Comparing methods with experiment: formation energy

Ni3S4 (Fd-3m)
- calculated, PET-OMat-S (machine-learned potential): -0.39 eV/atom
- calculated, vdW-DF3-opt2: -0.476 eV/atom
- calculated, r2SCAN: -0.484 eV/atom
- calculated, RPA, on the r2SCAN structure: -0.39 eV/atom
- calculated, optB88-vdW: -0.463 eV/atom
- calculated, r2SCANh: -0.517 eV/atom
- calculated, RPBE: -0.278 eV/atom
- calculated, revTPSS: -0.314 eV/atom
- lab: -301.2 kJ/mol, or -0.446 eV/atom (formation enthalpy, 298 K)
- lab: -301.11 kJ/mol, or -0.44583 eV/atom (formation enthalpy, 298 K)
- lab: -301.1 kJ/mol, or -0.4458 eV/atom (formation enthalpy, 298.15 K, assessed value in thermochemical tables)

CuAl2-type Mo2B
- calculated, MACE-MPA-0 (machine-learned potential): -0.335 eV/atom
- calculated, SevenNet-l3i5 (machine-learned potential): -0.352 eV/atom
- calculated, r2SCAN: -0.326 eV/atom
- calculated, PBEsol: -0.361 eV/atom
- calculated, HSE06: -0.34 eV/atom
- calculated, PBE: -0.323 eV/atom
- calculated, RPA@r2SCAN: -0.332 eV/atom
- calculated, r2SCAN+SOC: -0.327 eV/atom
- lab: -106.8 kJ/mol, or -0.369 eV/atom (formation enthalpy, tetragonal)

spinel CoCr2O4 (Fd-3m)
- calculated, PBE: -1.653 eV/atom
- calculated, r2SCAN: -2.127 eV/atom
- calculated, PBE0: -2.207 eV/atom
- calculated, vdW-DF3-opt2: -1.805 eV/atom
- calculated, HSE06: -2.196 eV/atom
- calculated, PBEsol: -1.654 eV/atom
- calculated, LDA: -1.802 eV/atom
- calculated, optB88-vdW: -1.905 eV/atom
- lab: -1430 kJ/mol, or -2.12 eV/atom (formation enthalpy, 298 K, thermochemical tables)
- lab: -1432.2 kJ/mol, or -2.1205 eV/atom (formation enthalpy, spinel, 298 K)

monoclinic CuO
- calculated, HSEsol: -0.737 eV/atom
- calculated, r2SCAN+D3: -0.744 eV/atom
- calculated, LDA: -0.798 eV/atom
- calculated, vdW-DF-cx: -0.638 eV/atom
- calculated, PBEsol: -0.61 eV/atom
- calculated, HSE06: -0.707 eV/atom
- calculated, optB88-vdW: -0.761 eV/atom
- calculated, r2SCAN: -0.761 eV/atom
- lab: -157.3 kJ/mol, or -0.8152 eV/atom (formation enthalpy, tenorite, 298 K)
- lab: -157 kJ/mol, or -0.814 eV/atom (formation enthalpy, 298 K)